| formula | space group | theory | calculated band-gap energy [eV] | experiment |
|---|---|---|---|---|
| Pd5PtZn4 | P4/mmm, No. 123 | DFT-r2SCAN | 0.0 | - |
| BrKO2S | Pmmn, No. 59 | DFT-HSE06 | 2.7 | - |
| LaNiO3 | Imma, No. 74 | DFT-HSE06 | 0.0 | LaNiO3 (phase not stated): band gap 0 eV (metallic, no gap) |
| BiCuS2 | Pnma, No. 62 | DFT-HSE06 | 1.3 | band gap 1.65 eV (approximate value) |
| CaCl8K6 | Fm-3m, No. 225 | r2SCAN+rVV10 | 5.9 | - |
| CaCl6ScTl | P-31c, No. 163 | DFT-HSE06 | 4.5 | - |
| Ir6MnRh | P4/mmm, No. 123 | DFT-HSE06 | 0.0 | - |
| CdCl8IrNa2 | P2/m, No. 10 | DFT-HSE06 | 1.3 | - |
| B2InO6Pa | C2/c, No. 15 | DFT-r2SCAN | 2.0 | - |
| CeS | Fm-3m, No. 225 | DFT-HSE06 | 0.0 | band gap 0 eV (cubic, metallic, no gap) |
| C17H16O2S | P-1, No. 2 | DFT-HSE06 | 3.9 | - |
| CuS2TeTlZr | Cmcm, No. 63 | DFT-HSE06 | 0.1 | - |
| Ba4Mo3O12Y | Immm, No. 71 | DFT-HSE06 | 1.0 | - |
| MoSb2S | C2/m | DFT-HSE06 | 0.0 | - |
| Sr2LuTaO6 | P21/c | DFT-HSE06 | 5.5 | - |
| AsGdO | Imm2, No. 44 | DFT-r2SCAN | 0.0 | - |
| Mg3Ir | Pnma | DFT-r2SCAN | 0.0 | - |
| BaCe2FeS5 | I4/mcm, No. 140 | DFT-HSE06 | 2.0 | - |
| melilite-type Ca2Ge2O7Zn | - | DFT-HSE06 | 4.9 | - |
| GeZnZr2 | P21/m, No. 11 | DFT-r2SCAN | 0.0 | - |
| CsF6GaNa2 | R3, No. 146 | DFT-HSE06 | 8.1 | - |
| FeSi3 | P21/m, No. 11 | DFT-r2SCAN | 0.0 | - |
| wolframite-type NiMoO4 | P2/c | DFT-HSE06 | 3.3 | band gap 1.7 eV (polycrystal, 295 K, optical reflectance edge) |
| CuF11Rh2 | Iba2, No. 45 | DFT-HSE06 | 0.6 | - |